First-principles data

[r2SCAN] Zn₄AlGaO₇ (P6₃/mmc), biaxial ε∥ = -1.5%, (0001) plane: average volume per atom = 10.8 Å³/atom
[PBEsol] Zr2FeAl3 (R-3m), spins parallel: average volume per atom = 16.4 Å³/atom
[PBEsol] OsGaO₄ (P2₁/c): average volume per atom = 10.4 Å³/atom
[PBEsol] KRuO₃ (P2₁/c), biaxial ε∥ = +0.5%, (001) plane (remark: doubtful: the cell isn't fully relaxed): average volume per atom = 19.8 Å³/atom
[r2SCAN] brownmillerite Sr2In2O5 (Ima2): average volume per atom = 15.7 Å³/atom; vs measured: volume = 15.46 Å³/atom (diffraction)
[PET-OMat-S+D3(BJ) (machine-learned potential)] BeHgZn₂Se₄ (R3m): average volume per atom = 22.7 Å³/atom
[PBEsol] MnPd₃Ni₄ (I4/mmm): average volume per atom = 12.3 Å³/atom
[HISS] Y₃CuSe₆ (P1̄), uniaxial strain ∥ [001]: +1%: average volume per atom = 25.3 Å³/atom